Computed values

| crystal | symmetry | case | theory | remark | calculated band-gap energy [eV] | expt. |
|---|---|---|---|---|---|---|
| MgSiO3 | Cm | - | PBE | - | 1.37 | MgSiO3 (enstatite, Pbca): band gap = 8.8 eV (300 K, normal-incidence specular reflectance) |
| GeSi2 | P3m1, no. 156 | - | HSE03 | - | 0.61 | - |
| macedonite (lead(II) titanate) | - | - | LDA | doubtful: it relaxed to a cell whose proportions differ from the given one's by over 8% | 1.56 | - |
| 4H-zinc monosulfide | - | initially P63mc, polymorph 1 | GW (G0W0@PBE) | - | 3.29 | band gap = 3.85 eV (4H) |
| ordered Ga0.875Al0.125Sb | P-4m2, no. 115 | - | PBE+D3 | - | 0.26 | - |
| Al4PAs2Sb | Pm, no. 6 | - | PBE0 | - | 2.04 | - |
| NaLiTa2O6 | R3, no. 146 | - | LDA | - | 3.14 | - |
| Zn2SeTe | P3m1 | +3% uniaxial strain along [0001] | LDA | - | 0.30 | unstrained ZnSe0.5Te0.5 (alloy, F-43m): band gap = 2.12 eV |
| 1T-SnSSe | - | under biaxial strain of -0.8% in the (0001) plane | HSE06@PBE | - | 1.41 | SnSSe (alloy, P-3m1): band gap = 1.59 eV (nanostructure, diffuse reflectance) |
| BaHCl | P4/nmm | - | GW (G0W0@LDA) | - | 5.41 | - |
| ordered Si0.125Ge0.875 | Pmm2, no. 25 | under biaxial strain of +1% in the (001) plane | PBE | - | 0.00 | - |
| hexagonal GST147 | P-3m1, no. 164 | - | HSE03 | doubtful: the step to a band edge, which was taken from another method's bands, may not hold here | 0.30 | GeSb4Te7 (amorphous): optical gap = 0.5 eV (film, optical transmission) |